Cu2CdSiS4 (Pmn21) by DFT-HSE06 -> lattice constant a 7.641 Å, cell parameter along the b axis 6.509 Å, c 6.270 Å, density 4.216 g/cc, mean nearest-neighbour (NN) spacing 2.235 Å, average distance between Si and its 4 nearest neighbours 2.139 Å [experiment: a = 7.609, b = 6.481, c = 6.249 Å (single crystal, 296 K, single-crystal XRD, on the paper's own axes), density 4.258 g/cm³ (wurtz-stannite, 300 K, X-ray)]